Calculated properties

orthorhombic LiBiO2 (#31)
functional: HSEsol
volume: 14.2 Å³/atom
measured: LiBiO2 (Ibam): volume 14.51 Å³/atom (diffraction)

triclinic Pd2I3Br (#2)
functional: DFT (r2SCAN)
volume: 32.7 Å³/atom

monoclinic Sr2CaNb4O8Te (#11)
functional: DFT (r2SCAN)
volume: 15.3 Å³/atom

orthorhombic W3O8 (#55)
functional: DFT (r2SCAN)
volume: 12.5 Å³/atom

monoclinic Mg2InO(OH)3 (#11)
functional: HSEsol
volume: 9.8 Å³/atom

rhombohedral CoNi (#166)
functional: DFT (r2SCAN)
volume: 10.6 Å³/atom

Rb2NaTlZn6O8 (P21)
functional: DFT (r2SCAN)
volume: 15.3 Å³/atom

orthorhombic YAlSe2S (#62)
functional: r2SCAN+rVV10
volume: 21.0 Å³/atom

anti-CdI2-type Ti2O
functional: optB86b-vdW
volume: 12.1 Å³/atom

TaW4TcS12 (Pmmn)
functional: HSE06+D3
volume: 16.9 Å³/atom

rhombohedral Sn5Se4S (#160)
functional: r2SCAN+rVV10
volume: 26.7 Å³/atom

monoclinic Pt4TeSe3 (#8)
functional: vdW-DF3-opt2
volume: 20.5 Å³/atom

cubic Ca2Pd6B (#225)
functional: DFT (r2SCAN)
volume: 15.9 Å³/atom

Ag2Zn2Se3 (I-4m2)
functional: r2SCAN+rVV10
volume: 21.9 Å³/atom

NaMoO2 (P-1)
functional: hybrid DFT (HSE06)
volume: 10.5 Å³/atom

monoclinic LaOSe (#14)
functional: DFT (r2SCAN)
volume: 22.0 Å³/atom

Fe4W2O9 (Cc)
functional: r2SCAN+U
volume: 11.3 Å³/atom

orthorhombic SiO(SO3) (#33)
functional: r2SCAN+rVV10
volume: 13.7 Å³/atom

tetragonal PrRu4B4 (#86)
functional: DFT (LDA)
volume: 12.2 Å³/atom

rhombohedral Ag3Cd3Ga11Te20 (#146)
functional: r2SCAN+rVV10
volume: 30.4 Å³/atom

tetragonal CaLaCu2O4 (#139)
functional: DFT (r2SCAN)
volume: 12.7 Å³/atom

tetragonal BaPbTi2O6 (#107)
functional: DFT (r2SCAN)
volume: 13.0 Å³/atom

tetragonal MgHg2Cd2Se5 (#119)
functional: r2SCAN+rVV10
volume: 28.1 Å³/atom

orthorhombic Zr4O5N2 (#42)
functional: DFT (r2SCAN)
volume: 12.1 Å³/atom